DFT results

GeSSe (space group P3m1), -0.8% biaxial strain in the (0001) plane by PBE+D3 => V/N 21.5 Å³ per atom
AlSb (space group Cmcm), +3% uniaxial strain along [010], other dimensions held by DFT-PBEsol => theoretical VBM–CBM gap 0.00 eV; vs experiment: unstrained AlSb (F-43m): band gap = 1.6 eV
FeCoNi (space group P3m1), +3% uniaxial strain along [0001], other dimensions held by DFT-PBEsol => average nearest-neighbor distance 2.457 Å, min. Ni–1NN distance 2.457 Å, maximum first-shell bond length around nickel 2.526 Å
HfZrSn2O8 (space group P-4m2) by HSEsol => theoretical E$_{g}$^dir 4.882 eV
Mo$_{5}$W$_{3}$ (space group P2/m) by DFT-r2SCAN => V/N 15.8 Å³ per atom
AlGaN2 (space group P3m1) by DFT-PBE => minimum optical phonon frequency ω$_{min}$ at the Γ point (imaginary modes negative) 182.0 1/cm, mean clamped-ion dielectric constant 5.189, polarization-averaged long-wavelength refractive index 2.278, extraordinary minus ordinary refractive index 0.037; vs experiment: Al0.5Ga0.5N (alloy, P63mc): electronic permittivity = 4.4 (film, in the basal plane, infrared ellipsometry)
InY6Li (space group P-6m2) by DFT-PBEsol => DOS within ~0.2 eV of E$_{F}$ 1.403 states/eV per atom
beta-gallium(II) selenide by GW (G0W0@PBE) => theoretical VBM–CBM gap 1.66 eV; vs experiment: band gap = 2.0 eV
Ga$_{2}$TeSe, freestanding sheet by DFT-r2SCAN (remark: without LO-TO splitting) => highest phonon wavenumber at q = 0 (without LO–TO splitting) 291 1/cm
cubic lanthanum aluminum oxide, biaxial ε$_{∥}$ = -2.4%, (111) plane by DFT-PBEsol => V/N 10.3 Å³ per atom; vs experiment: unstrained LaAlO3 (Pm-3m): volume = 11.11 Å³/atom (diffraction)
HfSi$_{2}$O$_{6}$ (space group C222), at p = 12 GPa by HSE06@PBE => theoretical VBM–CBM gap 6.41 eV
Ag$_{2}$KBN$_{2}$ (space group I4/mmm) by DFT-PBEsol => formation energy per atom 0.08 eV atom⁻¹
InTe, sheet by DFT-PBE => reciprocal of the direction-averaged inverse hole effective mass 0.827 m0, mean 2D Young's modulus 18.62 N/m
VMoS$_{4}$ (space group P$\bar{3}$m1), -0.5% axial strain in the [1$\bar{1}$00] direction by PBE+D3(BJ) => a 3.132 Å, unit-cell parameter c 23.65 Å, crystallographic density D$_{x}$ 4.532 g/cm3, average nearest-neighbor distance 2.365 Å, min. V–1NN distance 2.335 Å, maximum first-shell bond length around vanadium 2.343 Å
AlBiTiScO$_{6}$ (space group R3), biaxial ε$_{∥}$ = +1.6%, (0001) plane by DFT-PBEsol => a 5.478 Å, unit-cell parameter c 13.31 Å, crystallographic density D$_{x}$ 6.117 g/cm3, average nearest-neighbor distance 1.996 Å, min. Bi–1NN distance 2.290 Å, maximum first-shell bond length around bismuth 2.290 Å
rock-salt lithium chloride, biaxial ε$_{∥}$ = +2.4%, (110) plane by PBE+D2 => mean clamped-ion dielectric constant 2.971, polarization-averaged long-wavelength refractive index 1.724; vs experiment: unstrained LiCl (Fm-3m): refractive index = 1.662 (at 589.3 nm, immersion method); unstrained LiCl (NaCl type, Fm-3m): electronic permittivity = 2.7 (infrared reflectivity oscillator fit)